Simulation summary

| formula | symmetry | case | functional | remark | result | observed |
|---|---|---|---|---|---|---|
| hexagonal tungsten disilicide | P6₂22, #180 | -4.5% (0001) biaxial strain | revPBE | - | energy relative to the unstrained cell 83.66 meV/atom; mean in-plane stress, positive in tension -24.11 GPa | - |
| tetragonal O₂RuS₂Sr₂ | I4/mmm, #139 | - | MACE-MPA-0 (machine-learned potential) | - | elastic constant C44 29.12 GPa | - |
| monoclinic ordered Sn₀.₃₁₂₅Si₀.₆₈₇₅ | Pm, #6 | - | HSEsol | - | calculated band gap 0.00 eV | - |
| rock-salt HfC | Fm-3m | -1.6% biaxial strain in the (001) plane | PET-OMat-S (machine-learned potential) | - | lowest optical phonon at the zone centre (negative if imaginary) 350.6 cm⁻¹ | - |
| trigonal ordered MoSe₁.₅Te₀.₅ | P3m1, #156 | -2.4% (0001) biaxial strain | PBE+D3(BJ) | - | mean electron effective mass 0.44 electron masses | - |
| HfCo6Ge3Si3 | P-6m2 | - | RPBE | - | density of states within about 0.4 eV of the Fermi level 0.674 states/eV per atom | - |
| rock-salt sodium bromide | - | ε_[001] = +2%, uniaxial | PBEsol+D3(BJ) | - | energy relative to the unstrained cell 1.556 meV/atom; uniaxial stress, positive in tension 0.988 GPa | - |
| vacancy-ordered double perovskite cesium platinum iodide | - | +1.2% (001) biaxial strain | PBEsol | - | volume 40.4 Å³ per atom | unstrained Cs2PtI6 (Fm-3m): volume 38.59 Å³/atom (diffraction) |
| orthorhombic C₂CoLu₂Rh | Pmmm, #47 | - | MACE-MPA-0 (machine-learned potential) | - | shear modulus (Hill average) 64.43 GPa; Young's modulus (Hill average) 167.9 GPa | - |
| hexagonal cadmium antimonide | P6₃mc, #186 | - | PW91 | - | density of states within about 0.2 eV of the Fermi level 0.523 states/eV per atom; mean Fermi velocity 7.018 10⁵ m/s | - |
| trigonal ordered Sn₁.₅Ge₀.₅C | P3m1, #156 | - | LDA | - | density of states within about 0.2 eV of the Fermi level 0.198 states/eV per atom | - |
| magnesite (magnesium carbonate) | - | - | GLLB-SC | - | calculated band gap 8.46 eV | - |
| PtNiAs | P4/nmm | - | PET-OMat-S (machine-learned potential) | without LO-TO splitting | highest zone-center phonon frequency 246 cm⁻¹ | - |
| tetragonal MnNi₄Pd₂Pt | P4mm, #99 | - | PBEsol | - | calculated band gap 0.00 eV | - |
| W3Nb3Al2C4 | P3m1 | - | PBEsol | - | density of states within about 0.4 eV of the Fermi level 0.473 states/eV per atom | - |
| triclinic MgO₁₀P₂W₂ | P1, #1 | - | PET-OMat-S (machine-learned potential) | - | volume 13.1 Å³ per atom | - |
| orthorhombic CsScSeTe | Pmm2, #25 | - | LDA | doubtful: it includes the strain energy of another functional's geometry | formation energy -1.14 eV per atom | - |
| orthorhombic ordered Mg₀.₂₅Cd₀.₇₅S | Amm2, #38 | [001] axis strained by -4.5%, remaining dimensions unchanged | PET-OMat-S (machine-learned potential) | - | energy relative to the unstrained cell 11.05 meV/atom; uniaxial stress, positive in tension -3.142 GPa | - |
| orthorhombic B₂InN₃ | Fmm2, #42 | - | r²SCAN+rVV10 | - | density 4.566 g/cm³; mean distance to the nearest neighbour 1.558 Å; lattice constant a 6.283 Å; lattice constant b 8.473 Å; lattice constant c 4.876 Å; mean distance from the In site to its 3 nearest neighbours 2.031 Å | - |
| orthorhombic lanthanum ferrite | Pnma, #62 | +1.5% (010) biaxial strain | PET-OMat-S (machine-learned potential) | - | volume 12.8 Å³ per atom | unstrained LaFeO3 (Pnma): volume 12.10 Å³/atom (50 K, diffraction) |
| monoclinic ordered In₀.₅Ga₀.₂₅Al₀.₂₅P | Cm, #8 | -3% (001) biaxial strain | LDA | - | calculated band gap 1.00 eV | unstrained In0.5Ga0.25Al0.25P (alloy, F-43m): band gap 2.25 eV (disordered alloy, at direct-indirect crossover composition) |
| trigonal B₂Br₈Mg | P3̄m1, #164 | 8 GPa | PBE+D3(BJ) | - | density 4.921 g/cm³; mean distance to the nearest neighbour 2.034 Å; shortest distance from Br to its first shell of neighbours 1.929 Å; longest distance from Br to its first shell of neighbours 2.019 Å; change in volume -30.55 % | - |
| tetragonal O₂SSmTi | P4/mmm, #123 | - | MACE-MPA-0 (machine-learned potential) | - | volume 14.8 Å³ per atom | - |
| orthorhombic B₂Fe₃Pt | Fmm2, #42 | - | PBE | - | net magnetic moment 1.06 μB per atom | - |
| trigonal HfMoN₃Ti | P3m1, #156 | - | PET-OMAD-S (machine-learned potential) | - | formation energy -1.37 eV per atom | - |
| monoclinic ordered BiTa₀.₅Nb₀.₅O₄ | Pm, #6 | ε_[100] = +3%, uniaxial | PBEsol | - | energy relative to the unstrained cell 1.613 meV/atom; uniaxial stress, positive in tension 1.501 GPa | - |
| trigonal GaIn₅N₅Sb | P3m1, #156 | - | PET-MAD-S 1.6 (machine-learned potential) | - | elastic constant C11 158.2 GPa; elastic constant C12 75.64 GPa; elastic constant C13 27.90 GPa; elastic constant C33 66.29 GPa; elastic constant C44 -22.40 GPa | - |
| tetragonal AlO₆Pb₂Ta | P4/mmm, #123 | +1% (001) biaxial strain | PBE | - | hole mass (harmonic mean over directions) 0.482 m_e; energy relative to the unstrained cell 2.379 meV/atom; mean in-plane stress, positive in tension 3.225 GPa | - |
| gamma-triphosphorus pentanitride | - | - | PBEsol | without LO-TO splitting | highest zone-center phonon frequency 1165 cm⁻¹ | - |
| orthorhombic In₅Ni₃SbSn₃ | Amm2, #38 | - | LDA | - | formation energy -0.07 eV per atom | - |
| tetragonal FeP₂Tb | P4/nmm, #129 | - | PBE | - | lattice constant a 3.725 Å; lattice constant c 9.500 Å | - |
| rhombohedral ordered LiTa₀.₅Nb₀.₅O₃ | R3, #146 | -1.2% (0001) biaxial strain | HSE06 | - | calculated band gap 5.05 eV | - |